According to r2SCAN, of the electrons alone, at long wavelengths, triclinic Ga2Si4O11 in P1, triclinic has a refractive index of 1.561 and a birefringence of 0.040. At the GW (G0W0 from r2SCAN) level, tetragonal Ga2PdSe4 in I4/m, tetragonal (start: r²SCAN) shows a calculated band gap of 2.41 eV. According to linear response in r2SCAN, hexagonal Hf4AsSe3 in P-6m2, hexagonal has an electron-phonon coupling λ in r2SCAN of 0.50. According to a learned potential, Reuss's bound at 300 K, on a structure that the potential relaxed and DFT didn't, hexagonal Pd3Lu3Sb2As in P-62m, hexagonal has a Reuss bulk modulus at 300 K by a learned potential of 104.6 GPa. According to r²SCAN, L12 Pd3Au in Pm-3m has a volume of 15.6 Å³ per atom. According to r2SCAN+rVV10, rhombohedral SnP2S6 in R3, rhombohedral has a formation energy of -0.37 eV per atom. According to GGA-PBEsol, cubic PdMgAs in F-43m, cubic has a resistivity at 300 K of a square wire 8 nm wide of 31.5 μΩ cm. According to derived from HSE06 and from the Bethe-Salpeter equation (on r2SCAN's bands), double perovskite YBa2SbO6 has a photon energy of the lowest singlet exciton, which lies its binding energy below the least direct gap in HSE06 of 5.27 eV. According to r²SCAN, trigonal ZnSr3Sb2O9 in P-3m1, trigonal has a hole mass in the heaviest direction of 4.76 mₑ, a holes' distance to the next band at their edge of 0.00 eV, an electrons' least distance to the next band, among the states near their edge of 4.35 eV and a holes' least distance to the next band, among the states near their edge of 0.00 eV. According to vdW-DF3-opt2, Cs2AgCl4 in I4/mmm has a density of 3.90 g/cm³, an energy above competing phases of 19 meV/atom and a states at Fermi level of 0.45 per eV per atom. At the r²SCAN level, tetragonal ZnLi2O2 in P-4m2, tetragonal shows a mean electron effective mass of 0.50 electron masses. At the r²SCAN level, cubic SnSc3N in Pm-3m, cubic shows a resistivity at 300 K of a square wire 8 nm wide in r2SCAN of 53.8 μΩ cm. At the r²SCAN level, Ba3CaIr2O9 in P-3m1 (remark: the magnetic order is undecided) shows a largest atomic moment of 0.82 μB, a magnetisation of 0.22 T, a size of the spin polarisation at Fermi level of 100 % and a lead of parallel spins over the best other order of 1 meV per magnetic atom. According to r2SCAN+rVV10, tetragonal Zn3Te2I2 in P-4m2, tetragonal has a volume of 31.6 Å³ per atom. At the r2SCAN+rVV10 level, tetragonal Cs3NbO8 in I-42m, tetragonal shows a net magnetic moment of 0.00 μB per atom. At the r²SCAN level, cubic SnLi3 in Fm-3m, cubic shows a logarithmic mean energy of the phonons that couple in r2SCAN of 14.9 meV, a London penetration depth without defects in r2SCAN of 40 nm, a coherence length without defects in r2SCAN of 1620 nm and a product of λ and the phonons' mean square energy in r2SCAN of 277 meV². At the r2SCAN+rVV10 level, tetragonal SnBaK2Te4 in I-42m, tetragonal shows a volume of 36.8 Å³ per atom. According to r²SCAN, orthorhombic SnNbTa in Pnma, orthorhombic has a density of 11.44 g/cm³ and a states at Fermi level of 0.461 per eV per atom. According to GGA-PBEsol, hexagonal LaCsO2 in P63/mmc, hexagonal (remark: without LO-TO splitting) has a highest zone-center phonon frequency of 422 cm⁻¹. According to r²SCAN, tetragonal InTlSe2 in I4/mcm, tetragonal has a volume of 28.9 Å³ per atom. Experiment gives it a volume of 27.77 Å³/atom (diffraction). According to self-consistent phonons (a learned potential corrected by PBEsol, on DFT's structure as the potential relaxed it when warm), K2SrCu in P-3m1 (temperature: 300) has a lowest static frequency in the superlattice at 300 K by SCPH in a potential corrected to PBEsol of 3 cm⁻¹, a static frequency of the softest mode that doubles the cell at 300 K by SCPH in a potential corrected to PBEsol of 3 cm⁻¹, a static frequency of the lowest optical mode at Γ at 300 K by SCPH in a potential corrected to PBEsol of 10 cm⁻¹, an anharmonicity σ, with zero-point motion, at 300 K by SCPH in a potential corrected to PBEsol of 0.31, a volume at 300 K by SCPH in a potential corrected to PBEsol of 49.19 Å³ per atom and a vibrational free energy at 300 K by SCPH in a potential corrected to PBEsol of -80.4 meV per atom. At the r2SCAN+rVV10 level, tetragonal SnPbS2 in P4/mmm, tetragonal shows a net magnetic moment of 0.00 μB per atom. At the r2SCAN+rVV10 level, ZnGeSe2 in P3m1 shows a formation energy of -0.45 eV per atom. According to r2SCAN, of the electrons alone, orthorhombic YTeCl in Pmmn, orthorhombic has a birefringence of 0.679 and a refractive index of 2.274. According to r²SCAN, CaIn2P2 in P-3m1 has a volume of 25.2 Å³ per atom. As measured, CaIn2P2 (P63/mmc) has a volume of 24.39 Å³/atom (90 K, diffraction). At the rev-vdW-DF2 level, monoclinic NbOBr2 in Cm, monoclinic shows a formation energy of -1.63 eV per atom. At the r2SCAN+rVV10, from the optical spectrum level, BaCuSi in P63/mmc shows a plasma energy of the free electrons of 4.51 eV. According to LDA, hexagonal Pt2Ba2I in P63/mmc, hexagonal has a formation energy of -1.11 eV per atom. According to r2SCAN+D4, AuI in P42/ncm has a holes' least distance to the next band, among the states near their edge of 0.00 eV, a hole mass in the lightest direction of 0.43 mₑ, a hole mass in the heaviest direction of 3.98 mₑ, a holes' distance to the next band at their edge of 0.00 eV and a limited density-of-states mass of the electrons of 1.37 mₑ. According to r2SCAN+rVV10, trigonal ThCs2Cl6 in P-3m1, trigonal has a highest vibration at Γ, without the longitudinal shift of 307 cm⁻¹, a scattering efficiency of the strongest Raman line between 120 and 400 cm⁻¹ of 82.2 10⁻⁹ per cm and steradian, a scattering efficiency of all the Raman lines between 120 and 400 cm⁻¹, longitudinal ones aside of 150.1 10⁻⁹ per cm and steradian and a share of the strongest Raman line between 120 and 400 cm⁻¹ in the spectrum's area of 25 %. According to r2SCAN, quasi-harmonic to first order, hexagonal TcSb in P63/mmc, hexagonal has a mean linear thermal expansion at 300 K by r2SCAN of 7.8 10⁻⁶/K, a mean linear thermal expansion from 300 to 1000 K by r2SCAN of 8.2 10⁻⁶/K and a mean Grüneisen parameter at 300 K by r2SCAN of 1.79. At the HSE06 level, orthorhombic GeP2 in Pmc21, orthorhombic shows a calculated band gap of 1.86 eV.